Simulation summary

Compound	Space group	System	measured	Theory	Remark	Result
tetragonal Nb5Se4	No. 87	Mo_{Nb} (7-fold site), 1 out of 15	-	rMS-RPBEl	doubtful: it includes the strain energy of another functional's geometry	substitution energy 1.13 eV
(11-20)-oriented rhombohedral InAl4As4Sb surface	No. 160	slab thickness = 8.3 Å	-	SG4	doubtful: it includes the strain energy of another functional's geometry	surface energy 0.62 J/m²
TaAl6	-	(101) thin film, t_film ≈ 8 Å, surface ∥ parent {771}_cubic, outermost Al → Cu	-	HSEsol	-	theoretical band gap 0.00 eV
tetragonal gallium phosphide (GaP)	No. 136	-	GaP (F-43m): volume 20.24 Å³/atom (diffraction)	r²SCAN	-	volume 21.3 Å³ per atom
tetragonal Ti3MoRu2	No. 123	Au_{Ru}, 1 out of 8	-	r2SCAN+rVV10	-	substitution energy 0.80 eV
AgBC4P2N2	Cmm2	-	-	TPSS	-	formation energy 0.51 eV per atom
(11-20)-oriented alpha-iron(III) oxide surface	No. 167	slab thickness = 7.0 Å	-	r²SCAN	-	mean distance to the nearest neighbour 1.878 Å; distance between the film's outermost nuclei 7.108 Å; shortest distance between two atoms 1.789 Å
tetragonal Ga7N2P5	No. 119	Cd_{Ga} (site 4 of 4), x_Cd = 2.86%	-	r²SCAN	-	theoretical widest gap near the Fermi level 0.604 eV; theoretical gap between filled and empty levels 0.000 eV